Within GGA-PBEsol, Bi₂CdBa₂ [Cmc2₁] is found to have a bulk modulus K of 29 GPa.
Within LDA, BiMgCaH [P4/nmm] (remark: doubtful: the gap is so narrow that the bands may be crossed or inverted) is found to have a calculated E_g (direct) of 0.862 eV.
Within r2SCAN+D3(BJ)-ATM, BaGa2SiSe6 [P1] is found to have an average electronic part of the relative permittivity of 6.054 and a polarization-averaged long-wavelength refractive index of 2.461.
RuCoNbSi₂ [I-4m2] (in the unit cell of NbCoNiSi₂) was studied in HSE (remark: doubtful: the cells may be in different spin or electronic states, so their differences needn't come from the stated change), where its density of states within about 0.2 eV of the Fermi energy equals 0.381 states/eV per atom.
Within GGA-PBEsol, Al₂SbAs [P-4m2] (1:1 superlattice) is found to have an average volume per atom of 26 Å^3/atom.
NaGaO2 [I-42d] was studied in optB88-vdW, where its average volume per atom equals 13 Å^3/atom. Experiment gives NaGaO2 (Pna21) a volume of 13.12 Å³/atom (diffraction).
wurtzite ZnTe [P63mc] (-0.75% uniaxial strain along [11-20]) was studied in HSE, where its calculated E_g (direct) equals 2.233 eV. As measured, ZnTe (P63mc) has a band gap of 2.3 eV (nanostructure, micro-photoluminescence of single nanowires at room temperature).
Within HSE, Co₂RuNb [P4/mmm] (in the unit cell of VRuCo₂) is found to have a density of states within about 0.2 eV of the Fermi energy of 0.441 states/eV per atom, a spin polarization near E_F of -58.95 % and a maximum local spin moment of 1.464 Bohr magnetons.
Within r²SCAN, rhenium diboride (ReB₂) [R-3m] is found to have a density of states within about 0.2 eV of the Fermi energy of 0.265 states/eV per atom.
Within r²SCAN, GePb2Te3 [P-3m1] (at 6 GPa) is found to have an average volume per atom of 29 Å^3/atom.
Within DD-RSH-CAM, Pb₂TeCl₂ [R-3m] is found to have a calculated E_g (direct) of 2.651 eV.
LuKSe₂ [P-3m1] (+2% (10-10) biaxial strain) was studied in PBEsol+SOC, where its calculated bandgap equals 1.7 eV.
Within GGA-PBEsol, KPH₂ [Imm2] is found to have a static dielectric constant κ of 6.
Ir₃Ru [P4/mmm] (in the unit cell of FeIr₃) was studied in HSE, where its density of states within about 0.4 eV of the Fermi energy equals 0.706 states/eV per atom and its largest normal-mode wavenumber at the simulation cell's Brillouin-zone center equals 253.6 cm-1.
Within r²SCAN, AlInLi₂Se₄ [I-4] is found to have a reciprocal of the direction-averaged inverse hole effective mass of 0.658 m_e.
Within GGA-PBEsol, Pb₃P₄ [P-43m] is found to have a speed of sound (longitudinal, polycrystalline) of 2.525 km s⁻¹, a transverse sound velocity v_t of the polycrystalline aggregate of 1.576 km s⁻¹ and a Debye temperature Θ_D from the average sound velocity of 175.2 K.
Within HSE, Sc₆SiGeC₂ [Fm-3m] is found to have a density of states within about 0.4 eV of the Fermi energy of 0.374 states/eV per atom, a Voigt–Reuss–Hill shear modulus of 96.47 GPa, a Young's modulus E in the Hill approximation of 226.3 GPa, a largest normal-mode wavenumber at the simulation cell's Brillouin-zone center of 591.1 cm-1, a ΔE_mix vs. Pm-3m Sc₃SiC and Pm-3m Sc₃GeC of 0.094 meV/atom and a ν (Hill average) of 0.173.
Within HISS, PtSrO₃ [Imma] (-2% (100) biaxial strain) is found to have an average volume per atom of 12 Å^3/atom.
ZnCu₂SiO₄ [I-4] was studied in MGGAC, where its density of states within about 0.2 eV of the Fermi energy equals 0.548 states/eV per atom.
Ca₂NaKI₂Br₄ [Amm2] was studied in MGGAC, where its effective mass of electrons equals 0.88 m_e.
TiNi3 [Pm-3m] (on the lattice of TiRh3) was studied in GAM, where its density of states within about 0.2 eV of the Fermi energy equals 1.145 states/eV per atom, its average electron speed at the Fermi level equals 1.147 10⁵ m/s and its maximum local spin moment equals 0.000 Bohr magnetons.
GaAl2N3 [P3m1] (+2% biaxial strain in the (0001) plane, other dimensions held) was studied in DD-r2SCANH, where its calculated bandgap equals 4.7 eV. In experiments on GaAl2N3 (alloy, P63mc), the band gap is 4.87 eV (film, optical transmittance and reflectance).
Within r²SCAN, Pb₃Ge₅ [Amm2] (+1.5% (010) biaxial strain) is found to have an average volume per atom of 30 Å^3/atom.
Within GGA-PBEsol, ZnSr₄S₅ [I4/mmm] is found to have a lowest optical phonon frequency at Γ (imaginary shown as negative) of -165.8 cm-1, an average electronic part of the relative permittivity of 5.879, a polarization-averaged long-wavelength refractive index of 2.425 and a Δn (n_e − n_o) of -0.034.